Computed values

SrAu2GeS4 in #23
functional: evGW0@r2SCAN
median of the optical transition energies: 6.330 eV

Rh4Zn3Sn intermetallic in #139
functional: SCAN+rVV10
mean density of states in a window of roughly ±0.2 eV centred on EF: 0.286 states/eV per atom

TaRh2 intermetallic in #71
functional: HSE06
heat of formation: -0.6 eV per atom

La2Ni3Pd4 intermetallic in #69, on the lattice of La2Pt3Pd4
functional: r2SCAN
average nearest-neighbor distance: 2.739 Å
average distance from the Ni site to its 8 nearest neighbors: 2.674 Å

AuCdAlTe3 (gold cadmium aluminum telluride) in #8
functional: PET-MAD-S 1.6 (machine-learned potential)
polycrystalline shear modulus in the Voigt-Reuss-Hill approximation: 15.02 GPa
Young's modulus E in the Hill approximation: 40.60 GPa
Poisson's ratio (Voigt–Reuss–Hill average): 0.352
polycrystalline longitudinal sound velocity: 3.238 km/s
transverse acoustic velocity vT in polycrystalline form: 1.547 km/s
elastic-constant Debye temperature TD: 163.6 K

CV2 in #60, -2% uniaxial strain along [100]
functional: r2SCAN
volume per atom: 11 Å³/atom
observed: unstrained CV2 (Pbcn): volume 10.99 Å³/atom (diffraction)

InAl7P2As6 in #6
functional: r2SCAN
volume per atom: 23 Å³/atom

Mn4AgC2As in #187
functional: HSE06
remark: doubtful
mean density of states in a window of roughly ±0.2 eV centred on EF: 0.348 states/eV per atom

PdSnSe4 in P21/c
functional: LDA
heat of formation: -0.2 eV per atom

Ta2In2O2BrCl7 in #1
functional: rev-vdW-DF2
volume per atom: 24 Å³/atom

CsSnBiBr6 (cesium tin bismuth bromide) in #162
functional: PBEsol
energy relative to the P312 ordering: 54.88 meV/atom

Nb2VN3 in R32, +1.6% uniaxial strain along [1-100]
functional: optB88-vdW
mean density of states in a window of roughly ±0.2 eV centred on EF: 0.149 states/eV per atom

Fe4RhGa5 intermetallic in #123
functional: PBEsol
mean density of states in a window of roughly ±0.2 eV centred on EF: 0.915 states/eV per atom
spin polarization near EF: -65.62 %
maximum atom-resolved spin moment: 0.815 μB
magnetocrystalline anisotropy energy E_MCA (positive favors an easy axis): 0.012 meV/atom
MAE per unit volume (positive for easy-axis anisotropy): 0.161 MJ/m³
atomic orbital magnetic moment (most magnetic element): 0.034 μB

Sb4SSeTe4 in #8
functional: PET-MAD-S 1.6+D3(BJ) (machine-learned potential)
remark: without LO-TO splitting
highest Γ-point phonon frequency: 229 cm^-1

AgGaP2Se6 in #163
functional: rev-vdW-DF2
calculated direct band gap: 0.382 eV
observed: AgGaP2Se6 (α, orthorhombic, Pbca): band gap 2.6 eV

Gd9ZnGa2 in Cmmm
functional: PBEsol+U
volume per atom: 27 Å³/atom

C11H20N2O3 in #1
functional: rVV10
remark: doubtful: the cell isn't fully relaxed
volume per atom: 8 Å³/atom
observed: volume 8.64 Å³/atom (298 K, diffraction)

Hf4CoP in P4/mcc, -2.25% uniaxial strain along [001], other dimensions held
functional: r2SCAN
remark: doubtful
strain energy: 6.952 meV/atom

HgGaCl4 in P-1, +1.2% uniaxial strain along [100]
functional: CHGNet 0.3.0+D3(BJ) (machine-learned potential)
volume per atom: 27 Å³/atom

SrAu3Ga in P4/nmm
functional: r2SCAN
volume per atom: 22 Å³/atom

MoSSe in P3m1
functional: rev-vdW-DF2
heat of formation: -0.8 eV per atom

CuAgZnBr4 in P1, P1 order with 67% unlike pairs
functional: r2SCAN
energy relative to the P222 ordering: 13.14 meV/atom

SnSTe in Aem2
functional: r2SCAN+rVV10
unit-cell parameter a: 12.82 Å
length of lattice vector b: 3.924 Å
c-axis length: 6.659 Å
density ρ: 5.519 g cm⁻³
average nearest-neighbor distance: 2.728 Å

Tl2Ga2SeTe3 in #42
functional: PBEsol
heat of formation: -0.4 eV per atom